Simulation summary

A15 SiTa3, +3% uniaxial strain parallel to [110]; PET-OMat-S (machine-learned potential); total energy per atom referenced to zero strain: 9.446 meV per atom; uniaxial tensile stress (negative in compression): 6.052 GPa
tetragonal CoCuNi (space group I4mm), -1% (100) biaxial strain; DFT (PBEsol); atomic volume: 11 Å^3/atom
rhombohedral ordered EuGa0.5Al1.5 (space group R-3m); DFT (PBEsol); cell length a: 5.575 angstrom; cell parameter along the c axis: 13.79 angstrom; ρ: 6.103 g/cc; mean NN distance: 2.950 angstrom; shortest Eu nearest-neighbour distance: 3.267 angstrom; distance from Eu to its farthest first-shell neighbor: 3.469 angstrom
SrBiTe2F, sheet; SevenNet-l3i5 (machine-learned potential); ΔHf: -1.6 eV/atom
orthorhombic ordered W0.75Mo0.25O3 (space group Pmm2), -4.5% (001) biaxial strain, out-of-plane dimension fixed; DFT (PBEsol) (remark: doubtful); total energy per atom referenced to zero strain: 97.89 meV per atom
rhombohedral ordered Mg0.625Hg0.375S0.5Se0.5 (space group R3m), -1.5% (0001) biaxial strain; DFT (PBE); total energy per atom referenced to zero strain: 3.284 meV per atom; direction-averaged in-plane stress σip (positive for tension): -1.305 GPa
GaB2P3 (space group Cmc21), +1.2% biaxial strain in the (100) plane; DFT (PBEsol); total energy per atom referenced to zero strain: 3.972 meV per atom; direction-averaged in-plane stress σip (positive for tension): 3.870 GPa
SrSnP (space group P-6m2); DFT (PBE); atomic volume: 28 Å^3/atom
tetragonal BiNO2Sr (space group I4/mcm), at 5 GPa; DFT (PBE); atomic volume: 15 Å^3/atom
trigonal ordered Ga0.5Sc0.5N (space group P3m1); MACE-MPA-0 (machine-learned potential); energy relative to the P-6m2 phase: -38.58 meV per atom
monoclinic As2GaIn2P (space group Cm), +2% (001) biaxial strain; r2SCAN+D4; calculated smallest valence-to-conduction band gap at the same k-point: 0.436 eV
AlN; rev-vdW-DF2; C13: 99.35 GPa; C33: 361.9 GPa; C44: 112.8 GPa; Poisson's ratio from the Hill-averaged bulk and shear moduli: 0.243; empirically predicted hardness HV: 18.51 GPa; longitudinal sound speed in the polycrystalline material: 10.59 km s⁻¹; vs lab value: C13 = 100 GPa (wurtzite, 300 K), C33 = 395 GPa (wurtzite), C44 = 118 GPa (hexagonal, single crystal, 298 K), Poisson's ratio = 0.25 (ceramic, hot-pressed), Knoop hardness = 1230 kgf/mm² (100 g load), longitudinal speed of sound = 10400 m/s (single crystal, thickness extensional mode)
hexagonal B4Rh5 (space group P63/mmc), -0.5% uniaxial strain parallel to [11-20]; r2SCAN meta-GGA; cell length a: 3.319 angstrom; cell parameter along the c axis: 20.39 angstrom; ρ: 9.551 g/cc; mean NN distance: 2.121 angstrom; shortest Rh nearest-neighbour distance: 2.068 angstrom; distance from Rh to its farthest first-shell neighbor: 2.297 angstrom; vs lab value: unstrained B4Rh5 (P63/mmc): a = 3.306, c = 20.394 Å (diffraction); unstrained B4Rh5 (hexagonal, P63/mmc): density = 9.6 g/cm³ (theoretical density)
orthorhombic Al3La2LuS9 (space group Cmmm), at 6 GPa; DFT (PBE); electronic DOS in a window of about ±0.4 eV centered on the Fermi energy: 0.061 states/eV per atom
Zr6FeTe2 (space group P-62m); MACE-MPA-0 (machine-learned potential); ΔHf: -0.5 eV/atom
trigonal N2SiZn (space group P3m1), -0.75% (0001) biaxial strain; PET-OMat-S (machine-learned potential); lowest zone-center optical phonon frequency (negative if imaginary): 160.6 cm^-1